First-principles data

hybrid DFT (HSE06) run on Zn3Au4Ti in P4/mmm, tetragonal finished: calculated bandgap = 0.0 eV
hybrid DFT (HSE06) run on Ni5Co in P2/m, monoclinic finished: calculated bandgap = 0.0 eV
DFT (PBEsol) run on Y2InBiO7 in Ama2 finished: calculated bandgap = 1.4 eV
hybrid DFT (HSE06) run on B2NP in R3m, +4.5% biaxial strain in the (10-10) plane finished: calculated bandgap = 0.6 eV
hybrid DFT (HSE06) run on Mg2Sn3PbAs4 in Pm finished: calculated bandgap = 0.0 eV
DFT (r2SCAN) run on Hf3SnSe8 in P2 finished: calculated bandgap = 0.0 eV
WC run on SnBaSc2O6 in R3, rhombohedral finished: calculated bandgap = 3.0 eV
WC run on Zn2MgO3 in I-4m2, tetragonal, at 2 GPa finished: calculated bandgap = 1.4 eV; vs expt.: Zn2MgO3 (alloy, P63mc): band gap = 3.99 eV (film, optical transmission)
DFT (r2SCAN) run on Bi2SnPd in Cmmm, orthorhombic, on the lattice of PdSnSb2 finished: calculated bandgap = 0.0 eV
MVS run on InTe in R3m, rhombohedral, -4.5% biaxial strain in the (0001) plane finished: calculated bandgap = 1.7 eV; vs expt.: unstrained InTe (I4/mcm): band gap = 0.22 eV (polycrystal, optical absorption)
hybrid DFT (HSE06) run on LaCO3F in P-62m, +3.6% shear strain between [0001] and [11-20] finished: calculated bandgap = 6.8 eV
SCAN+rVV10 run on Au3K2RbCs3Cl3 in Cm, monoclinic finished: calculated bandgap = 3.3 eV
HSE06+D3 run on Li2SnBr6 in R-3, at 4 GPa finished: calculated bandgap = 3.2 eV
DFT (r2SCAN) run on Mo5FeGe2 in P-4m2, tetragonal finished: calculated bandgap = 0.0 eV
hybrid DFT (HSE06) run on Ag2MnSiS3Se in Cm finished: calculated bandgap = 2.1 eV
HSE06+D3 run on BFCl2 in Cmcm, orthorhombic finished: calculated bandgap = 7.1 eV
DD-r²SCANH run on H2Pb2SOI2 in Cm finished: calculated bandgap = 3.2 eV
PBEsol+D3(BJ) run on BaTeF6 in C2/m, monoclinic finished: calculated bandgap = 4.4 eV
hybrid DFT (HSE06) run on Sc4Zn3CdSn4 in Imm2 finished: calculated bandgap = 0.0 eV
r²SCAN+D4 run on Zn6CdO7 in R3m, rhombohedral finished: calculated bandgap = 0.6 eV
hybrid DFT (HSE06) run on HgCa2O3 in R-3m, rhombohedral, on the lattice of Cd2HgO3 finished: calculated bandgap = 3.5 eV
r²SCAN0 run on In6P3AsSb2 in P3m1 finished: calculated bandgap = 0.7 eV
DFT (PBEsol) run on VHfGe4 in C2/m, monoclinic finished: calculated bandgap = 0.0 eV
DFT-LDA run on CrGa2S4 in P-3m1, +0.75% biaxial strain in the (0001) plane finished: calculated bandgap = 0.0 eV
hybrid DFT (HSE06) run on Zr4N3O in Cmmm, orthorhombic finished: calculated bandgap = 0.0 eV
hybrid DFT (HSE06) run on MoVSi2 in Pmm2, orthorhombic, on the lattice of TiMoSi2 finished: calculated bandgap = 0.0 eV
evGW0@r²SCAN run on CdZnSe2 in I-42d finished: calculated bandgap = 2.1 eV; vs expt.: CdZnSe2 (alloy, F-43m): band gap = 2.1 eV (experimental value quoted from Adachi's 2009 compilation)
PBEsol+D3(BJ) run on AgCsBr2 in R-3m, rhombohedral, on the lattice of RbAgBr2 finished: calculated bandgap = 2.2 eV
DD-RSH-CAM+SOC run on Zn3Mg2S2SeTe2 in Cm, monoclinic finished: calculated bandgap = 2.7 eV
TM run on ordered V3Sn0.5Ge0.5 in Pm-3, cubic finished: calculated bandgap = 0.0 eV
DFT (r2SCAN) run on Ga4PAs2Sb in R3m, rhombohedral (remark: doubtful: the gap is so narrow that the bands may be crossed or inverted) finished: calculated bandgap = 0.1 eV
hybrid DFT (HSE06) run on FeRhCu4 in Amm2 finished: calculated bandgap = 0.0 eV